Calculated properties

Calculations on zircon-type BNbO₄ with PBE yield a theoretical band gap of 2.64 eV.
Calculations on a (100)-oriented α-cristobalite-like carbon dioxide surface in #92 (film thickness 6.1 Å) with HSE06@PBE yield a theoretical band gap of 7.20 eV.
Calculations on Si₂CGe in #160 with PBE+rVV10L yield a theoretical band gap of 0.00 eV.
Calculations on the (110) surface plane of white tin (tin) (film thickness 8.2 Å) with LDA (VWN) yield a theoretical band gap of 0.00 eV. Measurements on bulk Sn (I41/amd) find a band gap of 0 eV (a metal, no gap).
Calculations on a (112̄0)-oriented FeCo₃ surface in #187 (film thickness 3.7 Å) with PBEsol yield a theoretical band gap of 0.00 eV.
Calculations on a 2D sheet of Ga₂TeS with HSE06@PBE yield a theoretical band gap of 1.52 eV.
Calculations on lithium indium tungstate in #3 with MS2 yield a theoretical band gap of 3.09 eV.
With HSE06@PBE, we obtain for a 2D sheet of Ga₂TeSe in #160 (4-layer) a theoretical band gap of 0.94 eV. Measurements on GaTe0.5Se0.5 (alloy, monoclinic, C2/m) find a band gap of 1.8 eV (nanostructure, photoluminescence).